Calculated properties

With DFT (LDA), we obtain for GeSi5Sn2 in Cmm2, No. 35 an average volume per atom of 23 A^3/atom.
Calculations on Bi2GaIn2P in I-4m2, No. 119 with DFT (r2SCAN) yield an average volume per atom of 32 A^3/atom.
Calculations on C2Ge2Si3Ta in P-4m2, No. 115 with OFR2 yield an average volume per atom of 15 A^3/atom.
With BEEF-vdW, we obtain for Pd2Sn3 in P-3m1, No. 164 an average volume per atom of 23 A^3/atom.
Calculations on H5AsCl2 in Imm2 with vdW-DF2 yield an average volume per atom of 20 A^3/atom.
Calculations on BaGe2PdSi in I4mm, No. 107 (+1.5% biaxial strain in the (001) plane) with DFT (r2SCAN) yield an average volume per atom of 21 A^3/atom.
Calculations on Pd12AuSn3 in P4/mmm (+2% uniaxial strain along [001]) with DFT-PBEsol yield an average volume per atom of 16 A^3/atom.
In the lab, LaFeO3 (Pnma) shows a volume of 12.11 Å³/atom (diffraction). With DFT (r2SCAN), we obtain for lanthanum iron oxide in Pm-3m, No. 221 (remark: doubtful) an average volume per atom of 12 A^3/atom.
When unstrained GaSe (P63/mmc) is measured, the volume is 24.13 Å³/atom (diffraction). Calculations on 3R-gallium monoselenide (+0.8% uniaxial strain along [1-100]) with HSE06+D3 yield an average volume per atom of 25 A^3/atom.
Calculations on CoPt5 in Cmmm, No. 65 with PET-OMat-S (machine-learned potential) yield an average volume per atom of 15 A^3/atom.
Calculations on C2I6SiY6 in C2/m, No. 12 with r²SCAN+D3(BJ) yield an average volume per atom of 29 A^3/atom.
Calculations on BaFe2O5Sm in P4/mmm, No. 123 with SevenNet-0 (machine-learned potential) yield an average volume per atom of 14 A^3/atom.
Calculations on Ga2HfMgO6 in R3, No. 146 with MACE-MPA-0+D3(BJ) (machine-learned potential) yield an average volume per atom of 11 A^3/atom.
With SCAN+rVV10, we obtain for NTe in Cmcm, No. 63 (started as P21/c) an average volume per atom of 19 A^3/atom.
Calculations on CoGdPbSi2 in Aem2, No. 39 with PET-OMat-S (machine-learned potential) yield an average volume per atom of 19 A^3/atom.
With rev-vdW-DF2, we obtain for PtTe4Ti in P2/m, No. 10 (at 2 GPa) an average volume per atom of 26 A^3/atom.
Calculations on AuH6LiRb2 in I4/mmm, No. 139 (-0.5% uniaxial strain along [100]) with DFT-PBEsol yield an average volume per atom of 15 A^3/atom.
With PET-MAD-S 1.6 (machine-learned potential), we obtain for AlIn3Sb4 in P2/m, No. 10 (remark: doubtful) an average volume per atom of 27 A^3/atom.
With rev-vdW-DF2, we obtain for MoNbTe6Ti in P3m1, No. 156 an average volume per atom of 27 A^3/atom.
Calculations on InB3AsPSb2 in I212121 with MACE-MPA-0 (machine-learned potential) yield an average volume per atom of 19 A^3/atom.
Calculations on AgCu2O10S2 in C2/m, No. 12 (at 2.5 GPa) with DFT (r2SCAN) (remark: doubtful: a label or description may not fit the structure that was computed) yield an average volume per atom of 11 A^3/atom.
With MACE-MPA-0 (machine-learned potential), we obtain for TiNiCu2 in F-43m an average volume per atom of 13 A^3/atom.
Calculations on B3In2N5 in I-4m2, No. 119 with DFT (r2SCAN) yield an average volume per atom of 9 A^3/atom.
With r²SCAN+D3(BJ), we obtain for C7H3F2P in P2_1/m, No. 11 an average volume per atom of 13 A^3/atom.
Calculations on Sc2CO in R-3m with MACE-MPA-0 (machine-learned potential) yield an average volume per atom of 14 A^3/atom.
Calculations on AlInO7Zn4 in P6_3/mmc, No. 194 with DFT (r2SCAN) yield an average volume per atom of 12 A^3/atom.
Calculations on CuNbPd6 in Amm2, No. 38 (+3% biaxial strain in the (010) plane) with DFT (r2SCAN) yield an average volume per atom of 15 A^3/atom.
With HISS, we obtain for YRu2BP in Cmcm an average volume per atom of 15 A^3/atom.
Calculations on AuCoMg4Rh2 in R-3m, No. 166 with SevenNet-0 (machine-learned potential) yield an average volume per atom of 15 A^3/atom.
With PET-OMat-S (machine-learned potential), we obtain for CoNi2Ru in Imm2, No. 44 (-1.5% uniaxial strain along [001]) an average volume per atom of 12 A^3/atom.
Calculations on Ta2VW3 in P4/mmm, No. 123 with r²SCAN+SOC yield an average volume per atom of 16 A^3/atom.
With B3LYP, we obtain for MgB2O4 in I4/m an average volume per atom of 10 A^3/atom.